Crystal	Symmetry	Case	Method	Remark	Result	expt.
Mo2N	R-3m	-	AM05	-	N(E) within ~0.2 eV of E_F 0.559 states/eV per atom; mean Fermi speed 4.173 10⁵ m/s	-
LuRhPtAu	Pmmm	-	PBEsol	-	formation enthalpy -0.80 eV per atom	-
La4O	Pm-3m	-	PBEsol	-	formation enthalpy -1.19 eV per atom	-
ordered In0.25Ga0.25Al0.5N	R-3m	+1% equibiaxial strain in (0001)	WC	-	calculated energy band gap 1.84 eV	-
Hf3ZnAl3Si2	P-62m	-	PET-OMat-S (machine-learned potential)	without LO-TO splitting	highest phonon wavenumber at q = 0 (without LO–TO splitting) 387 1/cm	-
IrNiGe	P4/nmm	-	r2SCAN	-	N(E) within ~0.2 eV of E_F 0.890 states/eV per atom; isotropically averaged Drude plasma energy 3.667 eV; basal-plane Drude plasma energy ħω_p 3.531 eV; intraband plasma energy for polarisation parallel to the c axis 3.925 eV; direction-averaged ρλ 10.54 10⁻¹⁶ Ω m²; ρλ figure of merit for basal-plane transport 11.64 10⁻¹⁶ Ω m²	-
antiperovskite Ti3InN	-	uniaxial strain ∥ [001]: +1.5%	PBEsol	-	V/N 14.3 Å^3/atom	-
BaSnS3	R-3c	-	MS1	-	formation enthalpy -1.11 eV per atom	-
LaAl2Ge2	P-3m1	-	r2SCAN	-	V/N 22.5 Å^3/atom	volume 22.43 Å³/atom (diffraction)
NaHHfF6	P1	-	HSE06	-	V/N 14.3 Å^3/atom	-
MgZr	P4/nmm	-	PBEsol	-	V/N 22.3 Å^3/atom	-
ScMo5	C2/m	at 12 GPa	OFR2	-	N(E) within ~0.2 eV of E_F 0.644 states/eV per atom	-
Rb3NbO4	I4/mmm	-	PBEsol	-	lowest optical phonon frequency at Γ (imaginary shown as negative) -634.5 1/cm	-
ordered In0.5Al0.5P0.5As0.5	P3m1	-	r2SCAN	-	V/N 24.2 Å^3/atom	-
Y3GaO6	Cmc21	at 12 GPa	HSE06+BSE	-	n(589 nm) with excitonic effects 2.054	-
NaCd2AlSe4	I-4	at 2 GPa	HSE06	-	calculated energy band gap 2.51 eV	-
TiMo2Cu	F-43m	-	HSE06	doubtful: it includes the strain energy of another functional's geometry	formation enthalpy 0.13 eV per atom	-
Ga3PSb2	P3m1	-	r2SCAN	without LO-TO splitting	highest phonon wavenumber at q = 0 (without LO–TO splitting) 345 1/cm	-
ordered Mg0.5Cd0.25Zn0.25Se	Cm	-	LDA	-	calculated minimum vertical band gap 1.349 eV	-
Li2CaCd2Te4	C2/m	-	r2SCAN	-	lowest optical phonon frequency at Γ (imaginary shown as negative) 37.40 1/cm; average high-frequency dielectric constant 6.153; n_∞ (orientational average) 2.481	-
BeZnTe2	Pmn21	-	HSE06	-	calculated minimum vertical band gap 2.671 eV	-
alpha-quartz GeO2	P3121	-	HSE06	-	formation enthalpy -1.68 eV per atom	formation enthalpy -550 kJ/mol, or -1.9 eV/atom (298 K, thermochemical tables)
VGe2	I4/mmm	-	r2SCAN	-	ρ(300 K) 14.0 micro-ohm cm	-
SnO2	C2/m	-	DD-RSH-CAM	-	calculated energy band gap 4.56 eV	SnO2 (P42/mnm): band gap 3.5 eV (n-type electrode)